Computed values

ScAlO3 [P63/mmc]
functional: mBJ
electron effective mass: 1.83 electron masses

Sn₄S₅Se₃ [P3m1, #156], -1.5% biaxial strain in the (0001) plane
functional: PBEsol0
calculated band gap: 1.47 eV
expt.: unstrained SnS1.25Se0.75 (alloy, P-3m1): optical gap = 1.71 eV (300 K, piezoreflectance)

Cs₄Si₃Se₃ [Fmm2, #42]
functional: LAK
density of states within about 0.2 eV of the Fermi level: 0.274 states/eV per atom

YScO3 [Pnma], +1.5% biaxial strain in the (001) plane
functional: DFT-PBE
remark: doubtful
electron effective mass: 1.86 electron masses

MgRu₆As₂P₂ [Amm2, #38]
functional: PET-MAD-S 1.6 (machine-learned potential)
volume: 14.3 Å³ per atom

PtPdSi2 [Pmn21], +0.8% biaxial strain in the (001) plane
functional: DFT (LDA)
density of states within about 0.2 eV of the Fermi level: 0.226 states/eV per atom
energy relative to the unstrained cell: 1.587 meV/atom
mean in-plane stress, positive in tension: 2.144 GPa

MoReSe4 [Cm]
functional: optB88-vdW
density of states within about 0.2 eV of the Fermi level: 0.497 states/eV per atom

ScIn2GaO6 [R3]
functional: DFT-PBE
formation energy: -2.07 eV per atom

NiCu₇ [C2/m, #12]
functional: DFT (LDA)
volume: 10.7 Å³ per atom

V₂W₃C₂N₃ [Pm, #6], +3% biaxial strain in the (001) plane
functional: DFT (LDA)
volume: 9.8 Å³ per atom

Li₂Zn₂InSb [R3m, #160]
functional: DFT (LDA)
density: 5.515 g/cm³
mean distance to the nearest neighbour: 2.684 Å
lattice constant a: 4.460 Å
lattice constant c: 19.99 Å
mean distance from the In site to its 11 nearest neighbours: 2.925 Å

VMoN2 [Pmm2]
functional: MACE-MPA-0 (machine-learned potential)
bulk modulus: 339 GPa

CdSiN2 [R3m]
functional: DFT-PBEsol
remark: without LO-TO splitting
highest zone-center phonon: 1061 cm⁻¹

hcp Ta [P63/mmc]
functional: SevenNet-l3i5 (machine-learned potential)
lowest optical phonon at the zone centre (negative if imaginary): 49.93 cm⁻¹

GeTe, two-dimensional structure
functional: DFT-PBEsol
ionization energy: 4.17 eV

Co₂Ni₃Si₁₀ [I4/mmm, #139], -1.5% biaxial strain in the (001) plane
functional: DFT-PBEsol
strain normal to the (001) plane: 1.765 %

Ca₂SbF [P4/mmm, #123]
functional: SevenNet-0 (machine-learned potential)
elastic constant C44: 16.66 GPa
Poisson's ratio (Hill average): 0.301
longitudinal speed of sound in a polycrystal: 4.394 km/s
transverse speed of sound in a polycrystal: 2.344 km/s
elastic Debye temperature: 265.0 K

Ga₃Al₂N₅ [R3m, #160]
functional: DFT-HSE06
calculated smallest direct gap: 3.641 eV
expt.: Al0.4Ga0.6N (alloy, wurtzite, P63mc): band gap = 4.22 eV (film, 295 K, optical transmission)

Ga₂AlSb₃ [I4̄m2, #119]
functional: DFT-PBEsol
remark: doubtful
calculated band gap: 0.37 eV

KAuBr₂ [P3̄m1, #164], on the lattice of KTlBr2
functional: HSE03
calculated band gap: 1.78 eV

Pd₂Si [P6₃/mmc, #194], at 6 GPa
functional: DFT-PBEsol
volume: 13.5 Å³ per atom
expt.: Pd2Si (P-62m) at ambient pressure: volume = 13.94 Å³/atom (diffraction)

CuAu-ordered InGaP₂ [P4̄m2, #115]
functional: PBE0@PBE
calculated band gap: 2.43 eV
expt.: InGaP2 (phase not stated): band gap = 1.86 eV (lattice-matched to GaAs; varies with ordering)

NiS [Fm3̄m, #225]
functional: PET-OMat-S (machine-learned potential)
bulk modulus: 119 GPa
expt.: NiS (phase not stated): bulk modulus = 156 GPa

Ti₂TaCo₆Pt₃ [Pmm2, #25]
functional: PET-OMat-S (machine-learned potential)
shear modulus (Hill average): 118.2 GPa
Young's modulus (Hill average): 296.3 GPa
Poisson's ratio (Hill average): 0.253
longitudinal speed of sound in a polycrystal: 5.263 km/s
transverse speed of sound in a polycrystal: 3.027 km/s
elastic Debye temperature: 425.3 K